DFT-r2SCAN gives YSc2Ge6SbTe12 (P-1) a calculated E_gap of 0.94 eV.

DFT-PBEsol predicts that tricopper arsenide (Cu3As) (P6_3/mmc) has a bulk modulus K of 141 GPa.

r²SCAN+rVV10 predicts that a (100)-oriented surface of Cs3AuI2 (Amm2) (remark: about 3.1 eV more on a face of like energy; a learned potential puts a cut that couldn't be used 0.07 J/m² lower) has a χ (semilocal DFT) of 0.48 eV and an ionisation potential from a semi-local functional of 3.14 eV.

DFT-HSE06 gives Cs2MgAuAs (P4/nmm) a calculated lowest direct bandgap of 1.31 eV and a calculated energy gap including spin-orbit interaction of 0.97 eV.

DFT-r2SCAN gives a (100)-oriented surface of silver indium diphosphate (AgInP2O7) (P2_1/c) an IP of 6.91 eV.

HSEsol predicts that Mg27TeSe26 (F-43m) has a calculated E_gap of 3.34 eV.

r²SCAN+rVV10 predicts that RhPdAuIn2 (Cmmm) has a G of 39 GPa and a tensile modulus of 108 GPa.

DFT-HSE06 predicts that antiperovskite Sr3SnO (Pm-3m) (remark: without spin-orbit coupling) has a calculated E_gap of 0.16 eV.

DFT-r2SCAN predicts that Dion–Jacobson phase CsSr2Nb3O10 has an average volume per atom of 15.0 Å³/atom. In experiments on it, the volume is 14.71 Å³/atom (diffraction).

DD-r²SCANH with spin-orbit coupling gives Cd3Zn7Al4Se15 (P1) a DD-r²SCANH E_g(min. direct) − E_g(fundamental) of 0.19 eV.

DFT-r2SCAN predicts that Lu2Ge2O7 (C2/m) (no spin) has a bulk modulus K of 142 GPa.

DFT-PBEsol gives BaAc3Cu2N4 (Amm2) (compare: mixture) a volume V from the PBE functional revised for solids (PBEsol) of 19.07 Å³/atom and a formation energy calculated with the PBEsol functional of -0.816 eV per atom.